{"compound": "CaCu5-type lanthanum pentanickel", "space_group": "P6/mmm", "method": "r2SCANh", "spin moment of Ni [μB]": 0.66}
{"compound": "K2Si2O5 (potassium disilicate)", "space_group": "Cc", "method": "PBE0", "volume [Å³/atom]": 16, "lab value": "volume 15.15 Å³/atom (150 K, diffraction)"}
{"compound": "Eu2O2(SO4)", "space_group": "C2/c", "method": "vdW-DF2", "spin moment of Eu [μB]": 6.08, "spin moment of O [μB]": 0.25}
{"compound": "A15 niobium-germanium", "method": "BEEF-vdW", "net magnetic moment [μB/atom]": 0.0}
{"compound": "LuFe2O4", "space_group": "R-3m", "method": "rVV10", "lattice constant a [Å]": 3.439, "lattice constant c [Å]": 25.427, "lab value": "a = 3.433, c = 25.227 Å (rhombohedral layered LuFe2O4, ceramic, hexagonal setting, X-ray diffraction)"}
{"compound": "BIBO (bismuth triborate)", "method": "optB86b-vdW", "bulk modulus [GPa]": 47, "lab value": "bulk modulus 38 GPa (high-pressure powder XRD)"}
{"compound": "Pd", "space_group": "Fm-3m", "method": "OFR2", "lattice constant a [Å]": 3.885, "lab value": "a = 3.89 Å (fcc, 298 K)"}
{"compound": "half-Heusler DyNiSb", "method": "PBE", "lattice constant a [Å]": 6.355, "lab value": "a = 6.298 Å (MgAgAs type (half-Heusler))"}
{"compound": "CrSb2 (chromium diantimonide)", "space_group": "Pnnm", "method": "r2SCAN+D3", "remark": "D3 may have made this false", "formation energy [eV/atom]": -0.1}
{"compound": "Ga4SnSe7", "space_group": "Pc", "method": "r2SCAN+rVV10", "formation energy [eV/atom]": -0.7}
{"compound": "rhombohedral antimony telluride", "space_group": "R-3m", "method": "r2SCAN+D3", "remark": "without LO-TO splitting", "highest zone-center phonon frequency [cm-1]": 173, "lab value": "highest zone-centre phonon 165 cm⁻¹ (rhombohedral, Raman spectroscopy)"}
{"compound": "BaGd2CuO5", "space_group": "Pnma", "method": "r2SCAN+D4", "remark": "in its own antiferromagnetic order", "net magnetic moment [μB/atom]": 0.0}
{"compound": "dhcp lanthanum", "method": "RPBE", "lattice constant a [Å]": 3.832, "lattice constant c [Å]": 12.306, "lab value": "a = 3.754 Å (α hcp, 298 K)"}
{"compound": "γ-titanium aluminide", "method": "BEEF-vdW", "lattice constant a [Å]": 2.819, "lattice constant c [Å]": 4.071, "lab value": "TiAl (tetragonal P4/mmm): a = 2.831, c = 4.067 Å (phase in multiphase Ta-doped Ti-Al alloy, XRD Rietveld refinement)"}
{"compound": "O3-lithium cobalt oxide", "method": "LAK", "volume [Å³/atom]": 8, "lab value": "volume 8.04 Å³/atom (298 K, diffraction)"}
{"compound": "VMoO5", "space_group": "P4/n", "method": "PBE+U", "remark": "in its own antiferromagnetic order", "net magnetic moment [μB/atom]": 0.0}
{"compound": "NaCl-type neodymium nitride", "method": "PBE", "volume [Å³/atom]": 17, "lab value": "volume 17.08 Å³/atom (diffraction)"}
{"compound": "YbB6 (ytterbium hexaboride)", "space_group": "Pm-3m", "method": "r²SCAN", "formation energy [eV/atom]": -0.5}
{"compound": "cubic lithium sulfide", "method": "revPBE", "computed band gap [eV]": 3.5}
{"compound": "L12 LuPt3", "space_group": "Pm-3m", "method": "r2SCAN+D3", "formation energy [eV/atom]": -1.1}
{"compound": "vacancy-ordered double perovskite cesium tellurium iodide", "method": "MS2", "volume [Å³/atom]": 47}
{"compound": "Zn2GeO4", "space_group": "R-3", "method": "r2SCANh", "formation energy [eV/atom]": -1.8}
{"compound": "A-type lanthanum oxide", "method": "BEEF-vdW", "computed band gap [eV]": 3.8, "lab value": "band gap 5.4 eV"}
{"compound": "9R-barium ruthenate", "space_group": "R-3m", "method": "LDA", "remark": "without LO-TO splitting", "highest zone-center phonon frequency [cm-1]": 716, "lab value": "highest zone-centre phonon 625 cm⁻¹ (9-layer polytype, single crystal, 300 K, Raman scattering)"}
{"compound": "zinc-blende boron phosphide", "system": "structure from r2SCAN relaxation", "method": "DD-RSH-CAM", "computed least direct gap [eV]": 4.39, "lab value": "BP (F-43m): smallest direct gap 4.25 eV (film, photo- and electroreflectance)"}
{"compound": "AuGa2", "space_group": "Fm-3m", "method": "r2SCAN, Reuss's bound at 300 K", "bulk modulus [GPa]": 80}
{"compound": "PtSe2", "space_group": "P-3m1", "method": "vdW-DF3-opt2", "lattice constant a [Å]": 3.783, "lattice constant c [Å]": 4.943, "lab value": "a = 3.728, c = 5.081 Å (1T)"}
{"compound": "LiCa3OsO6", "space_group": "R-3c", "method": "B3LYP", "Debye temperature [K]": 467}
{"compound": "NdTe2 (neodymium ditelluride)", "space_group": "P4/nmm", "method": "r2SCANh", "remark": "4f levels left out", "computed band gap [eV]": 0.0, "lab value": "band gap 0.48 eV"}
{"compound": "scheelite-type calcium tungstate", "system": "structure from r2SCAN relaxation", "method": "r2SCAN with independent particles and r2SCAN's gap, at long wavelengths", "refractive index": 2.06, "birefringence": 0.0484, "lab value": "refractive index 1.92 (tetragonal, anisotropic), size of the birefringence 0.016 (scheelite, single crystal, at 589 nm)"}
{"compound": "KIn(TeO3)2", "space_group": "Pnma", "method": "B3LYP", "volume [Å³/atom]": 18, "lab value": "volume 16.01 Å³/atom (298 K, diffraction)"}
{"compound": "NaV2O4", "space_group": "C2/c", "method": "rev-vdW-DF2", "longitudinal speed of sound [km/s]": 6.22, "transverse speed of sound [km/s]": 3.29, "Debye temperature [K]": 459}